Simulation summary

crystal  symmetry  experiment  functional  volume [Å³/atom]
Zn3P2S8  P-4n2  volume 21.31 Å³/atom (diffraction)  r²SCAN+D3  20.9
rock salt YbTe  -  volume 32.25 Å³/atom (diffraction)  DFT-PBE  31.3
NdB6  Pm-3m  volume 10.05 Å³/atom (diffraction)  r²SCAN-L  10.1
Heusler Fe2VSn  -  volume 13.23 Å³/atom (diffraction)  HSEsol  13.7